DFT results

Formula	Symmetry	experiment	Theory	Remark	Result
chalcostibite copper antimony disulfide	-	CuSbS2 (chalcostibite, Pnma): highest zone-centre phonon 335 cm⁻¹ (film, Raman)	PET-OMat, harmonic, on a structure that the potential relaxed and DFT didn't	without LO-TO splitting	highest Γ-point phonon frequency 327 cm^-1
cubic zirconium tungstate	P2_13	-	vdW-DF3-opt2	-	E_form -2.6 eV atom⁻¹
tetragonal spinel lithium zinc niobate	-	a = 6.082, c = 8.403 Å (spinel)	r2SCAN0	-	lattice parameter a 6.043 angstrom; cell length c 8.326 angstrom
cubic boron nitride	-	bulk modulus 400 GPa (zinc blende, 300 K)	r2SCANh	-	bulk modulus 401 GPa
magnesite (magnesium carbonate)	R-3c	static permittivity 8.1 (298 K)	r2SCAN+D4	-	total (electronic + ionic) dielectric constant 6
alpha-magnesium bismuthide	-	-	revTPSS	-	mean atomic volume 28 Å3/atom
alpha-bismuth(III) selenide	-	formation enthalpy -33.9 kcal/mol (298 K, vapour pressure)	BEEF-vdW	-	E_form -0.4 eV atom⁻¹
delta-Y2S3	P21/m	formation enthalpy -2.446 eV/atom (298 K)	B3LYP	-	E_form -2.4 eV atom⁻¹